First-principles data

formula	symmetry	system	experimental value	functional	cell volume per atom [Å3/atom]
defect pyrochlore CsW₂O₆	-	+1% equibiaxial strain in (001)	-	MACE-MPA-0 (machine-learned potential)	16.5
magnesium metagermanate (MgGeO₃)	R32, no. 155	-2.4% equibiaxial strain in (0001)	unstrained MgGeO3 (C2/c): volume = 10.88 Å³/atom (293 K, diffraction)	rigid-ion Morse (force field)	9.5
HfSSe	C2/m, no. 12	at a pressure of 6 GPa	-	r²SCAN+rVV10	21.2
Fe₃CdSn	R3m, no. 160	+1.5% equibiaxial strain in (0001)	-	PET-OMat-S (machine-learned potential)	16.3
In3Ga3PSb5	Cm	-	-	PBE	31.4
MoCoSi₄	R3̄m, no. 166	-	-	PET-OMat-S (machine-learned potential)	14.3
Sn2Ge3SiN8	Cm	+2.4% uniaxial strain along [001]	-	PBEsol	10.9
RhIrO₄	Pmn2₁, no. 31	-	-	MACE-MPA-0 (machine-learned potential)	11.0